DFT results

When Mg₅Te₄S (I-4m2, No. 119) is calculated with r²SCAN+rVV10, the B_0 is 42 GPa.

When Sc₄AsTe₃ (Cmmm, No. 65) is calculated with r²SCAN, the B_0 is 71 GPa.

When Rh₂NbSn (I4/mmm, No. 139) is calculated with r²SCAN, the B_0 is 212 GPa.

We ran r²SCAN on Ba2Fe3IrAs4 (P4/nmm) and found that its B_0 is 69 GPa.

We ran r²SCAN on Ti₄VMoC₃N₃ (P6₃mc, No. 186) and found that its B_0 is 305 GPa.

We ran r²SCAN+rVV10 on MgHfPt₂Sb₂ (I-42d, No. 122) and found that its B_0 is 128 GPa.

When Zr3Nb2Sn2As (P4/mmm) is calculated with r²SCAN, the B_0 is 128 GPa.

When TlLaTe2 (R-3m) is calculated with r²SCAN+rVV10, the B_0 is 33 GPa.

We ran r²SCAN on WRe6C3N (P63mc) and found that its B_0 is 419 GPa.

When Mn₂Ru₂RhSn (P-3m1, No. 164) is calculated with r²SCAN, the B_0 is 194 GPa.

When Cs₆TeS (Imm2, No. 44) is calculated with r²SCAN+rVV10, the B_0 is 7 GPa.

We ran r²SCAN+U on Cu₅FeSc₆O₁₃ (P-6m2, No. 187) and found that its B_0 is 157 GPa.

When CsCl-type nickel monoaluminide is calculated with r²SCAN, the B_0 is 178 GPa. When NiAl (Pm-3m) is measured, the bulk modulus is 158 GPa.

When Fe₄CoPt₃ (P4/mmm, No. 123) is calculated with r²SCAN, the B_0 is 206 GPa.

When NiMo₂Cl₈ (C2/m, No. 12) is calculated with r²SCAN+U+rVV10, the B_0 is 21 GPa.

We ran r²SCAN+rVV10 on half-Heusler yttrium platinum bismuth and found that its B_0 is 101 GPa.

When La₂W₂O₇ (I4₁/a, No. 88) is calculated with r²SCAN+U, the B_0 is 188 GPa.

When V₂SF₄ (P4/nmm, No. 129) is calculated with r²SCAN+U, the B_0 is 26 GPa.

We ran r²SCAN on NbV₂Pd₉ (I4/mmm, No. 139) and found that its B_0 is 192 GPa.

When VCr2C (Cmcm) is calculated with r²SCAN, the B_0 is 302 GPa.

When CoV2O4 (I41/amd) is calculated with r²SCAN+U, the B_0 is 187 GPa. Experimentally, CoV2O4 (cubic normal spinel, paramagnetic, Fd-3m) has a bulk modulus of 178.5 GPa (powder, 295 K, synchrotron XRD in diamond anvil cell).

When CrGeV₂O₆ (R3, No. 146) is calculated with r²SCAN+rVV10, the B_0 is 228 GPa.

When Pd₃AgAuZn₄Al (P4mm, No. 99) is calculated with r²SCAN+rVV10, the B_0 is 149 GPa.

When zinc gallium sulfide (ZnGa₂S₄) (Fd-3m, No. 227) is calculated with r²SCAN, the B_0 is 90 GPa.